Computed values

Task: estimate the GW (G0W0 from PBE) result for AlBN2 (space group Pmc2_1) (uniaxial [100] strain of +3%, laterally clamped).
Answer: computed band gap 5.8 eV

Q: What does PBE give for CuPt-ordered GaP0.5As0.5 (+0.5% uniaxial deformation along [11-20])?
A: The computed band gap is 0.7 eV.
As measured, unstrained GaP0.5As0.5 (alloy, F-43m) has a band gap of 2.0 eV (300 K).

Q: What does r2SCAN give for O3Y2 (space group Pbcn)?
A: The computed band gap is 4.9 eV.
When O3Y2 (Ia-3) is measured, the optical gap is 5.61 eV (polycrystal, Tauc analysis of the UV absorption edge).

Q: What does HSE06@PBE give for 4H-CSi (shear strain of +3.6% between the [11-20] and [1-100] directions)?
A: The computed band gap is 2.9 eV.
As measured, unstrained CSi (4H, P63mc) has a band gap of 3.27 eV (298 K).

Q: What does PBE give for GeSi3O8 (space group Immm) (+2.25% biaxial strain in the (001) plane, other dimensions held)?
A: The computed band gap is 3.3 eV.

Q: What does TPSS give for BiNbO4 (space group Cmmm)?
A: The computed band gap is 1.4 eV.
In experiments on BiNbO4 (phase not stated), the band gap is 3.5 eV.

Task: estimate the HSE06@PBE result for O5Pb2W (space group Pnma).
Answer: computed band gap 3.0 eV
In the lab, O5Pb2W (C2/m) shows an optical gap of 3.9 eV (at an unstated temperature, by ultraviolet and visible reflectance, on a powder).

Q: What does LDA (VWN) give for Cr2HgS4 (space group Fd-3m)?
A: The computed band gap is 0.0 eV.
Measurements on it find an optical gap of 1.4 eV (spinel, 298 K).